Calculated properties

According to PBEsol, the (1 1 0) tetragonal AlMn2Zn surface in P4/mmm (3.9-Å-thick slab) has a work function of 4.1 eV.
At the PBEsol level, monoclinic ordered In0.5Ga0.5AlO3 in Cm shows a density of 5.166 g/cm³, a mean distance to the nearest neighbour of 1.861 Å, a lattice constant a of 12.26 Å, a lattice constant b of 3.047 Å, a lattice constant c of 5.910 Å and a β of the conventional cell of 103.0 °.
At the MACE-MPA-0+D3(BJ) (machine-learned potential) level, a neutral O vacancy (site 3 of 6) in Ba3HfTi2O9 in Pmm2 (30-atom cell, from the pure elements) shows a formation energy of 5.4 eV.
At the PBE level, the (11-20) CuPt-ordered In0.5Ga0.5P surface in R3m (8.1-Å-thick slab) shows a calculated band gap of 1.4 eV. In experiments on bulk In0.5Ga0.5P (CuPt-ordered, R3m), the band gap is 1.8 eV (298 K, approximate, spontaneously ordered sample).
At the PBEsol level, the (110) surface of Ir4ZnAlB4 in C2/m (8.5 Å film) shows a density of states within about 0.2 eV of the Fermi level of 0.579 states/eV per atom.
At the PBEsol level, neutral Ga_Se in a sheet of gallium selenide (36-atom host supercell) (remark: doubtful) shows a work function of 5.0 eV.
At the r2SCAN level, the (11-20) trigonal HfN3TaTi surface in P3m1 (6.1-Å-thick slab) (remark: doubtful: it includes the strain energy of another functional's geometry) shows a surface energy of 2.7 J/m2.
According to PBE, tetragonal FeNi6Pt in P4/mmm has a lattice constant a of 3.607 Å and a lattice constant c of 7.178 Å.
According to PBEsol, Li2MnO2 in P-3m1 has a formation energy of -1.6 eV/atom.
At the r2SCAN level, the (0001) surface of SiSn in P-6m2 (13.9 Å film, hydrogen-capped) shows an ionization energy of 4.5 eV.
At the r2SCAN level, the (100) surface of NiSi in Pmmn (13.3 Å film) shows a work function of 4.8 eV. In experiments on NiSi (Pnma), the work function is 4.82 eV.
According to PBE, neutral Al_i in zinc-blende aluminum phosphide (32-atom host supercell) (remark: doubtful: the moment doesn't fit the electron count, so bands are partly filled on this k-mesh) has a net spin moment of the cell of 0.777 μB and a largest spin moment on one atom of 0.009 μB.
According to PBEsol, WMoSi4 in C2/m has a volume of 13 Å³/atom.
At the PBE level, trigonal ordered In0.5Al0.5P0.5As0.5 in P3m1 shows a lattice constant a of 4.108 Å, a lattice constant c of 6.804 Å, a density of 4.137 g/cm³, a mean distance to the nearest neighbour of 2.500 Å and a mean distance from P to its 4 nearest neighbours of 2.499 Å.
According to HSEsol, Al2CO in R3m has a calculated band gap of 0.2 eV.
According to PBE, the (1 0 0) tetragonal dinickel boride surface in I4/mcm (7.5-Å-thick slab) has a mean distance to the nearest neighbour of 2.015 Å, a distance between the film's outermost nuclei of 6.454 Å and a shortest distance between two atoms of 1.957 Å.
According to PBE, the (0001) beta-silicon nitride surface (7.3-Å-thick slab) (remark: doubtful: it includes the strain energy of another functional's geometry) has a surface energy of 2.7 J/m2. As measured, Si3N4 (phase not stated) has a mean surface energy of 1.8 J/m² (powder, clean, not oxidised).
At the PBEsol level, a (010) film of hafnium oxide (approximately 8 Å thick, with Ti on the outermost Hf sites) shows a mean distance to the nearest neighbour of 1.942 Å, a height between the outermost atoms of 6.508 Å and a distance from a replaced site to the nearest atom of the rest of the film of 1.786 Å.
According to PBE, monoclinic ordered AgPTe0.5S2.5 in Cm has a mean electron effective mass of 1.69 m_e.
According to PBEsol, the (100) surface of MgHg2Te3 in I-4m2 (4.6 Å film) has a calculated band gap of 1.5 eV.
At the B3LYP level, neutral As_Sb in tetragonal ordered AlP0.25As0.5Sb0.25 in P-42m (64-atom host supercell) shows a calculated widest gap near the Fermi level of 2.048 eV and a calculated gap between filled and empty levels of 2.048 eV.
At the HSE06 level, the (0 0 1) monoclinic copper diphosphide surface in P2_1/c (13.7-Å-thick slab) (remark: doubtful: the step to a band edge, which was taken from another method's bands, may not hold here) shows a calculated band gap of 0.5 eV. As measured, bulk CuP2 (P21/c) has a band gap of 1.55 eV (optical absorption edge at room temperature).
According to PBE, a neutral Zn vacancy in CdZnSSe in Pmm2 (32-atom cell, from the pure elements) has a formation energy of 3.6 eV.
According to PBEsol, neutral La_i in monoclinic LaO7ScSi2 in C2 (33-atom host supercell) has a net spin moment of the cell of 1 μB and a largest spin moment on one atom of 0.205 μB.